C9H8BrN3O in P-1 by HSE06 => theoretical electronic band gap 4.18 eV
Cr(SO4)2 in P1 by HSE06 => theoretical electronic band gap 0.55 eV
cesium radium zinc fluoride Cs2RaZn3F12 in R-3m by r2SCAN => theoretical electronic band gap 0.00 eV
Al4Ge9La17N33 in F-43m by HSE06 => theoretical electronic band gap 2.83 eV
calcium lanthanum silicide Ca3La2Si4 in P2_1/c by r2SCAN => theoretical electronic band gap 0.24 eV
NaCa2PuTe4 in P2/m by HSE06 => theoretical electronic band gap 1.53 eV
C20H36N4O10 in P-1 by r2SCAN+rVV10 => theoretical electronic band gap 5.08 eV
Ca-La-Zn compound CaLa2Zn2 in Cmcm by r2SCAN => theoretical electronic band gap 0.00 eV
potassium copper tin fluoride KCu2SnF8 in P-1 by HSE06 => theoretical electronic band gap 0.43 eV
K3LiPb2O6 in C2/m by HSE06 => theoretical electronic band gap 2.83 eV
calcium zinc hafnium sulfide Ca2ZnHfS5 in Cmc2_1 by HSE06 => theoretical electronic band gap 1.96 eV
lithium protactinium iodide LiPaI6 in C2 by HSE06 => theoretical electronic band gap 2.43 eV
ordered KI0.5Cl0.5 in R-3m by HSE06 => theoretical electronic band gap 4.90 eV
CuFeO6Pb2Sr2 in Pmc2_1 by HSE06 => theoretical electronic band gap 2.15 eV
ErTi2Ga4 in I4/mmm by r2SCAN (remark: 4f levels left out) => theoretical electronic band gap 0.00 eV
SrMnF6 in P-31c by HSE06 => theoretical electronic band gap 5.69 eV
Rb2MnNp2S6 in C2/m by HSE06 => theoretical electronic band gap 2.17 eV
Sc3RuSi3 in Pnma by r2SCAN => theoretical electronic band gap 0.00 eV
Li2O7P2Sn in P-1 by HSE06 => theoretical electronic band gap 5.36 eV
ordered Mg0.25Zn0.75WO4 in P2 by HSE06 => theoretical electronic band gap 4.49 eV
thallium magnesium neptunium bromide TlMgNpBr6 in P-31c by HSE06 => theoretical electronic band gap 3.79 eV
C4H10BClN2O in P-1 by r2SCAN+rVV10 => theoretical electronic band gap 5.55 eV
Cl8Ge2SnZn in P-1 by HSE06 => theoretical electronic band gap 3.79 eV
hexagonal Be3N2 by HSE06 => theoretical electronic band gap 4.64 eV; vs measured: Be3N2 (Ia-3): band gap 3.8 eV (film, ellipsometry)
AgPuBr5 in C2/c by HSE06 => theoretical electronic band gap 1.27 eV
bismuth copper oxide Bi3CuO6 in P2/m by HSE06 => theoretical electronic band gap 1.48 eV
ScAsSe in I4/mmm by r2SCAN => theoretical electronic band gap 0.00 eV
Br3Er2H2I in P3m1 by HSE06 (remark: 4f levels left out) => theoretical electronic band gap 4.11 eV
GeMnO3 ilmenite by GW (G0W0@r2SCAN) => theoretical electronic band gap 3.62 eV
barium calcium copper oxide Ba2CaCu3O6 in P4/mmm by HSE06 => theoretical electronic band gap 0.00 eV
Fe2O7P2 in C2/m by r2SCAN+U => theoretical electronic band gap 3.23 eV
manganese zirconium oxide Mn2ZrO6 in C2/m by HSE06 => theoretical electronic band gap 2.45 eV